Compound, Symmetry, Case, measured, Method, Remark, Result
WMoS2Te2, P-6m2, "P substituting for S, under -1.6% of biaxial strain in the (0001) plane (on the ordered crystal's own axes), 1 in 8", -, rVV10, -, ΔE_sub 1.2 eV
rhombohedral CoPtSi4, R-3m, "(11-20) face, film thickness 3.9 Å", -, DFT (PBE), -, density of states N(E) averaged over approximately E_F ± 0.2 eV 0.433 states/eV per atom
monoclinic indium(II) selenide, -, "2D form, 2 monolayers", "InSe (layered, R3m): electron affinity = 4.45 eV (few layers)", HSE06@PBE, -, E_vac − E_CBM 3.7 eV
trigonal EuCd2As2, P-3m1, -, "saturation moment per atom = 1.4 μB (trigonal layered, 4 K, magnetometry)", DFT (PBEsol), -, magnetization M 1.4 Bohr magnetons per atom
rhombohedral ordered InP0.2As0.8, R3m, "(11-20) face, film thickness 6.5 Å", -, DFT (PBE), -, surface energy γ 0.5 J/m^2
V2RhCoGe2, Pmn21, -, -, DFT (PBEsol), -, density of states N(E) averaged over approximately E_F ± 0.4 eV 0.936 states/eV per atom
PtPb, P63/mmc, "(10-10) surface, 11.4 Å film", -, DFT (PBE), -, average nearest-neighbor distance ⟨d_NN⟩ 2.802 angstrom; z_max − z_min of the slab's atomic positions 9.910 angstrom; minimum nearest-neighbour distance 2.740 angstrom
orthorhombic Ba2OI2, Ibam, "substitutional Se on the I site, 25% Se-doped", -, HSE06@PBE, -, computed largest gap near E_F 2.454 eV; computed HOMO-LUMO gap 1.135 eV; cell spin magnetic moment 1 Bohr magnetons; largest atomic spin magnetic moment 0.307 Bohr magnetons
zirconium, -, "(111) slab, ≈10 Å thick, Zr → Hf substitution at the outermost Zr sites", -, PW91, -, density of states N(E) averaged over approximately E_F ± 0.2 eV 1.537 states/eV per atom
ZrSnSe4, -, "substitutional Sb on the Sn site in a sheet, substitution level 1/6", -, r2SCAN meta-GGA, -, ΔE_sub 0.5 eV
monoclinic PdPt3Ge2Si2, Pm, -, -, DFT (PBE), doubtful: it includes the strain energy of another functional's geometry, enthalpy of mixing ΔH_mix from the Pm end members Pt2GeSi and Pd2GeSi -1.634 meV per atom
α-SnO, P4/nmm, "sheet, 4 layers", "SnO (P4/nmm): electron affinity = 3.8 eV (printed film about 4 nm thick, UPS)", DFT-LDA, -, E_vac − E_CBM 4.2 eV
α-plumbous oxide, -, "2D form, 1-layer-thick film", -, PBE0@PBE, -, VBM depth below vacuum 5.8 eV
WTaS4, P-6m2, "Br substituting for S (next to 3 Ta), 1 in 16", -, rev-vdW-DF2, -, density of states N(E) averaged over approximately E_F ± 0.4 eV 0.248 states/eV per atom
fcc elemental lithium, -, "neutral C at an interstitial site, 36-atom cell, chemical potentials of the pure elements", -, PET-MAD-S 1.6 (machine-learned potential), -, formation energy 1.7 eV
Rh2P, Fm-3m, "(111) surface, 19.0 Å film", -, r2SCAN meta-GGA, doubtful: it includes the strain energy of another functional's geometry, surface energy γ 1.6 J/m^2
monoclinic In3Ga3Se2Te4, Cm, "substitutional Br on the Te site (site 2 of 4), substitution level 1/12", -, r2SCAN+D3(BJ), doubtful, ΔE_sub 0.3 eV
B2 FeRh, Pm-3m, -, "saturation moment per atom = 1.85 μB (CsCl-type, polycrystal, 52.0 at.% Rh; high-temperature ferromagnetic phase, extrapolated to 0 K, magnetization)", DFT (PBE), -, magnetization M 2.1 Bohr magnetons per atom
orthorhombic ZrTa2C3, Pmmn, "(010) face, film thickness 6.8 Å", -, rev-vdW-DF2, -, work function φ 3.8 eV
In5BN4P2, P3m1, "neutral In-on-P antisite (3-fold site), 36-atom cell", -, DFT (PBEsol), doubtful, cell spin magnetic moment 0.274 Bohr magnetons; largest atomic spin magnetic moment 0.041 Bohr magnetons
tetragonal BaMoS4, I41/a, "(001) face, film thickness 12.2 Å", -, DFT (PBEsol), -, VBM depth below vacuum 5.7 eV
Cu2ZnSnS4, I-4, "Ga substituting for Sn, 1 in 4", -, DFT (PBEsol), -, lattice parameter a 5.334 angstrom; lattice parameter c 10.75 angstrom; change in cell volume per atom -1.720 %
monoclinic ordered Mg0.875Zn0.125O, P2/m, "substitutional Li on the Mg site (site 3 of 5), 14.3% Li-doped", -, PBEsol0, -, cell spin magnetic moment 1 Bohr magnetons; largest atomic spin magnetic moment 0.207 Bohr magnetons
trigonal AuCu2, P-3m1, "(11-20) face, film thickness 5.4 Å", -, DFT-LDA, -, density of states N(E) averaged over approximately E_F ± 0.2 eV 0.368 states/eV per atom